We ran GGA-PBEsol on Al3Ti6C2N (space group Cm) and found that its computed band gap is 0.00 eV.
When Rb3PSe4 (space group I-43m) is calculated with BEEF-vdW, the direction-averaged hole mass mh (harmonic mean) is 1.607 m₀, the elastic stiffness coefficient c11 is 27.73 GPa, the elastic stiffness coefficient c12 is 5.00 GPa and the elastic stiffness coefficient c44 is -3.09 GPa.
When Al3GaN2P2 (space group Cmm2) is calculated with N12, the density of states N(E) averaged over approximately EF ± 0.4 eV is 0.138 states/eV per atom.
We ran GGA-PBEsol on TbOF (space group P4/nmm) (on the lattice of ErOF) and found that its mean NN distance is 2.260 angstrom and its average Tb-site bond length (9 nearest neighbors) is 2.363 angstrom.
When Pb3Mg2S5 (space group R-3m) (uniaxial strain ∥ [1-100]: -2%) is calculated with HSE06 hybrid DFT, the computed band gap is 0.53 eV.
When ordered Mg0.2Zn0.8O (space group R-3m) is calculated with r2SCAN meta-GGA (remark: doubtful), the direction-averaged hole mass mh (harmonic mean) is 1.110 m₀.
When ordered Cd0.25Hg0.75S0.25Te0.75 (space group R3m) is calculated with r²SCAN+rVV10, the E_form is -0.26 eV per atom.
We ran GGA-PBEsol on L21 AlCu2Ti (+2% biaxial strain parallel to (110)) and found that its density of states N(E) averaged over approximately EF ± 0.2 eV is 0.436 states/eV per atom, its ⟨vF⟩ is 4.838 10⁵ m/s, its E_strain is 9.085 meV per atom and its half-trace of the in-plane stress tensor (compression negative) is 5.315 GPa.
When ordered In0.5Ga0.5As0.25Sb0.75 (space group Pmm2) is calculated with PET-OMat-S (machine-learned potential), the lowest zone-center optical phonon frequency (negative if imaginary) is 37.18 cm-1, the direction-averaged lattice contribution to the thermal conductivity at 300 K is 8.527 W/(m K) and the direction-averaged lattice contribution to the thermal conductivity at 300 K with every element isotopically pure is 8.580 W/(m K).
When RhSbS (space group P213) is calculated with PBEsol+DMFT, the largest persistent d-electron local moment in the paramagnet is 0.000 μ_B and the maximum short-time (τ = 0) d-shell moment is 1.162 μ_B.
We ran r²SCAN-L on GaAlAsSb (space group Pmm2) and found that its computed band gap is 0.41 eV.
When RbPBr6 (space group C2/m) (+3% (001) biaxial strain, out-of-plane dimension fixed) is calculated with DFT-LDA, the computed direct band gap is 0.352 eV.
We ran r2SCAN meta-GGA on MoInO4F (space group C2/m) (at p = 1.5 GPa) (remark: without LO-TO splitting) and found that its highest-frequency Γ mode without LO–TO splitting is 998 cm-1.
We ran N12 on K2GaH5 (space group P4/mmm) and found that its lowest zone-center optical phonon frequency (negative if imaginary) is 87.30 cm-1, its one-third of the trace of the high-frequency dielectric tensor is 3.384 and its directionally averaged long-wavelength refractive index is 1.840.
We ran PET-OMAD-S (machine-learned potential) on ordered BaHf0.5Zr0.5N2 (space group I-4) and found that its E_form is -1.34 eV per atom.
When Ga3AuSc3Si2 (space group P-62m) is calculated with WC, the density of states N(E) averaged over approximately EF ± 0.2 eV is 0.546 states/eV per atom.
When ZnCu2GeTe3Se (space group P1) is calculated with r2SCAN meta-GGA, the mean nearest-neighbour (NN) distance of selenium for a coordination number of 4 is 2.442 angstrom.
Measurements on Mg0.5Zn0.5O (alloy, P63mc) find a band gap of 4.5 eV (film). When ordered Mg0.5Zn0.5O (space group R3m) (uniaxial strain ∥ [11-20]: -3%) is calculated with DD-RSH-CAM, the computed direct band gap is 4.950 eV.
We ran GGA-PBEsol on Ba4SbCl5 (space group Immm) and found that its bulk modulus B0 is 27 GPa.
When TaTlBa2O6 (space group Fm-3m) (+1.6% strain along [001], no Poisson relaxation) is calculated with GGA-PBEsol (remark: without LO-TO splitting), the highest-frequency Γ mode without LO–TO splitting is 785 cm-1.
We ran PET-OMat-S (machine-learned potential) on rhombohedral LaFeO3 (space group R-3c) (-3% uniaxial strain along [0001], other dimensions held) and found that its E_strain is 9.228 meV per atom and its uniaxial tensile stress (negative in compression) is -8.157 GPa.
We ran r2SCAN meta-GGA on Ba2VO4 (space group I4/mmm) and found that its E_form is -2.95 eV per atom.
When GaSeCl (space group P21/m) (on the lattice of GaSCl) is calculated with HSE06+D3, the lowest zone-center optical phonon frequency (negative if imaginary) is 56.46 cm-1.
We ran SOGGA on Mg4Hg2S3Se3 (space group P3m1) and found that its lowest zone-center optical phonon frequency (negative if imaginary) is 19.50 cm-1.
We ran GGA-PBEsol on WNbTa2Ge2Si6 (space group I4mm) and found that its density of states N(E) averaged over approximately EF ± 0.4 eV is 0.271 states/eV per atom, its Voigt–Reuss–Hill shear modulus is 157.9 GPa, its isotropic Young's modulus in the Voigt–Reuss–Hill (VRH) scheme is 370.9 GPa, its frequency of the highest optical mode at Γ in the computed cell is 368.6 cm-1, its Poisson's ratio (Voigt–Reuss–Hill average) is 0.175 and its longitudinal wave velocity of the polycrystalline aggregate is 6.642 km s⁻¹.
When VMgI4 (space group R-3m) is calculated with rVV10, the net magnetic moment μ is 0.50 Bohr magnetons per atom.
We ran r2SCAN meta-GGA on Mg5SSeTe3 (space group R3m) (-0.8% uniaxial strain along [0001]) and found that its unit cell dimension a is 4.387 angstrom, its c is 53.50 angstrom, its density is 3.437 g/cm^3, its mean NN distance is 2.621 angstrom, its minimum distance from S to its nearest neighbors is 2.437 angstrom and its longest center-to-vertex distance in the S coordination polyhedron is 2.603 angstrom.
When BN (hexagonal (α-BN), P63/mmc) is measured, the band gap is 6.0 eV (approximate). When BN (space group Fmm2) is calculated with r²SCAN+rVV10, the computed band gap is 3.86 eV.
We ran N12 on GaH3 (space group Immm) (remark: doubtful: it includes the strain energy of another functional's geometry) and found that its E_form is 0.41 eV per atom.
When ordered In0.5Ga0.5P0.5As0.5 (space group R3m) (-3% biaxial strain parallel to (0001)) is calculated with MS-B86bl, the computed band gap is 0.18 eV.
When KTe (space group Pbam) is calculated with GGA-PBEsol (remark: doubtful), the one-third of the trace of the high-frequency dielectric tensor is 8.240 and the directionally averaged long-wavelength refractive index is 2.870.
When SnMnRb2S4 (space group I-42m) is calculated with r2SCAN meta-GGA (remark: doubtful), the direction-averaged hole mass mh (harmonic mean) is 1.742 m₀.